Computed values

β-LiAl (Fd-3m) by vdW-DF2 → unit cell dimension a 6.398 Å [experimental value: a = 6.37 Å (δ, cubic)]
SrMgSnSe₄ (Fdd2) by r2SCAN → unit cell dimension a 21.968 Å, b 22.122 Å, cell parameter along the c axis 13.489 Å [experimental value: a = 21.76, b = 21.858, c = 13.406 Å (293 K, diffraction, on the paper's own axes)]
Mn₃B₄ (Immm) by r²SCAN+rVV10 → unit cell dimension a 2.939 Å, b 2.995 Å, cell parameter along the c axis 12.857 Å [experimental value: a = 2.96, b = 3.032, c = 12.86 Å (diffraction, on the paper's own axes)]
BeAl₆O₁₀ (P2₁/c) by revPBE → unit cell dimension a 9.065 Å, b 14.047 Å, cell parameter along the c axis 9.704 Å, angle β between lattice vectors a and c 90.02 degrees
Fe₂(SeO₃)₃ (P6₃/m) by AM05 → unit cell dimension a 8.054 Å, cell parameter along the c axis 7.391 Å [experimental value: a = 7.872, c = 7.326 Å (single crystal, single-crystal X-ray diffraction)]
Cs2SO4 (Pnma) by MS2 → unit cell dimension a 8.338 Å, b 6.253 Å, cell parameter along the c axis 10.967 Å [experimental value: a = 8.239, b = 6.256, c = 10.937 Å (diffraction, on the paper's own axes)]
NaVSi2O6 (C2/c) by r2SCAN → unit cell dimension a 9.655 Å, b 8.707 Å, cell parameter along the c axis 5.296 Å, angle β between lattice vectors a and c 106.63 degrees [experimental value: a = 9.634, b = 8.741, c = 5.296 Å (on the paper's own axes)]
phenacite-type Li₂MoO₄ by r2SCAN → unit cell dimension a 14.309 Å, cell parameter along the c axis 9.535 Å [experimental value: a = 14.318, c = 9.576 Å (150 K, diffraction)]